Computed values

Formula, Space group, Functional, Result, lab value
CuPdS2, Pmna, r2SCAN, bulk elastic modulus 95 GPa, -
orthorhombic GeHfIr, "Pnma, No. 62", r2SCAN, mass density 14.93 g/cc; E_compound − E_competing phases -79 meV/atom; cohesive energy 6.68 eV per atom; DOS at the Fermi level 0.58 per eV per atom, -
tetragonal OsTaZr, "P4/nmm, No. 129", r2SCAN, magnetic moment per atom 0.00 μB per atom, -
BaNb2O6, Pmma, HSE06, calculated minimum direct energy gap 3.90 eV, "BaNb2O6 (C2221): band gap 3.84 eV (powder, diffuse reflectance)"